- Ga₅Se₆Zn [P3̄m1, trigonal]: r2SCAN+D4 V/N 24.5 Å^3/atom
- Na3PO4 [P21/m]: r2SCAN meta-GGA V/N 13.2 Å^3/atom
- O₄PSc [Cmcm, orthorhombic]: r2SCAN meta-GGA V/N 11.8 Å^3/atom [experiment: O4PSc (I41/amd): volume 10.50 Å³/atom (diffraction)]
- SrPdGa [Pnma]: r2SCAN meta-GGA V/N 22.3 Å^3/atom
- Ti2NbGaB4 [P3m1]: DFT (PBE) V/N 10.9 Å^3/atom
- epsilon-O₅PV [Cc, monoclinic]: r2SCAN meta-GGA V/N 11.7 Å^3/atom [experiment: O5PV (Pnma): volume 11.87 Å³/atom (diffraction)]
- B₄Ta₂Ti [Immm, orthorhombic]: r2SCAN meta-GGA V/N 10.1 Å^3/atom
- CCeRu₃ [Pm3̄m, cubic]: r2SCAN meta-GGA V/N 14.4 Å^3/atom
- MoScZn₄ [F4̄3m, cubic]: r2SCAN meta-GGA V/N 15.2 Å^3/atom
- As₂Cd₂Cs [I4/mmm, tetragonal]: r2SCAN meta-GGA V/N 29.8 Å^3/atom
- ReCoP2 [P63/mmc]: r2SCAN meta-GGA V/N 12.9 Å^3/atom
- B₄S₃Se [R3̄m, rhombohedral]: r2SCAN+rVV10 V/N 14.4 Å^3/atom
- O₆RaTa₂ [P3̄1m, trigonal]: r2SCAN meta-GGA V/N 16.2 Å^3/atom
- Bi₄SnTe₇ [P3̄m1, trigonal]: rev-vdW-DF2 V/N 34.4 Å^3/atom
- As₂BaZn₄ [Cmmm, orthorhombic], ISPIN = 1: r2SCAN meta-GGA V/N 20.4 Å^3/atom
- Ir₃Sn₇ [Im3̄m, cubic]: r2SCAN meta-GGA V/N 20.9 Å^3/atom [experiment: volume 20.45 Å³/atom (diffraction)]